{"formula": "Nb2S11Tl4", "sg": "P-1", "expt.": "volume = 25.44 Å³/atom (diffraction)", "xc": "rev-vdW-DF2", "cell volume per atom [Å³ per atom]": 25.7}
{"formula": "WCl4", "sg": "C2/m", "xc": "PBEsol", "cell volume per atom [Å³ per atom]": 24.8}
{"formula": "Bi2CaMg2", "sg": "P-3m1", "expt.": "volume = 29.76 Å³/atom (diffraction)", "xc": "rVV10", "cell volume per atom [Å³ per atom]": 30.8}
{"formula": "eta-AuSn4", "sg": "Ccce", "expt.": "AuSn4 (Aea2): volume = 24.84 Å³/atom (diffraction)", "xc": "MS2", "cell volume per atom [Å³ per atom]": 25.6}
{"formula": "InLi", "sg": "Fd-3m", "expt.": "volume = 19.53 Å³/atom (diffraction)", "xc": "rev-vdW-DF2", "cell volume per atom [Å³ per atom]": 20.1}
{"formula": "villiaumite (sodium fluoride)", "expt.": "volume = 12.49 Å³/atom (341 K, diffraction)", "xc": "LDA", "cell volume per atom [Å³ per atom]": 11.4}
{"formula": "monoclinic purple tungsten oxide", "expt.": "volume = 13.13 Å³/atom (diffraction)", "xc": "rev-vdW-DF2", "cell volume per atom [Å³ per atom]": 13.3}
{"formula": "demicheleite-(Cl) (bismuth thiochloride)", "expt.": "volume = 25.33 Å³/atom (diffraction)", "xc": "r²SCANh", "cell volume per atom [Å³ per atom]": 27.2}
{"formula": "beta-germanium disulphide", "sg": "P2_1/c", "expt.": "volume = 25.78 Å³/atom (diffraction)", "xc": "vdW-DF-cx", "cell volume per atom [Å³ per atom]": 25.7}
{"formula": "CrB-type niobium monoboride", "sg": "Cmcm", "expt.": "volume = 11.39 Å³/atom (diffraction)", "xc": "PBE+D3", "cell volume per atom [Å³ per atom]": 11.2}
{"formula": "AlB2-type hafnium diboride", "sg": "P6/mmm", "expt.": "volume = 9.90 Å³/atom (diffraction)", "xc": "PET-OMATPES (a learned potential that was trained on r²SCAN), at its own relaxed structure and not DFT's", "cell volume per atom [Å³ per atom]": 9.9}
{"formula": "rock-salt RbCl", "sg": "Fm-3m", "expt.": "volume = 35.63 Å³/atom (diffraction)", "xc": "r²SCAN0", "cell volume per atom [Å³ per atom]": 35.9}
{"formula": "cyanospinel potassium mercuricyanide", "expt.": "volume = 23.61 Å³/atom (diffraction)", "xc": "r²SCAN+D3", "cell volume per atom [Å³ per atom]": 23.5}
{"formula": "lithium iron(II) phosphate (LiFePO4)", "sg": "Pnma", "expt.": "volume = 10.40 Å³/atom (293 K, diffraction)", "xc": "PBEsol", "cell volume per atom [Å³ per atom]": 10.2}
{"formula": "scandium orthoaluminate perovskite", "sg": "Pnma", "expt.": "volume = 9.30 Å³/atom (293 K, diffraction)", "xc": "rev-vdW-DF2", "cell volume per atom [Å³ per atom]": 9.4}
{"formula": "cotunnite-type barium dihydride", "expt.": "volume = 18.54 Å³/atom (diffraction)", "xc": "BLYP", "cell volume per atom [Å³ per atom]": 19.5}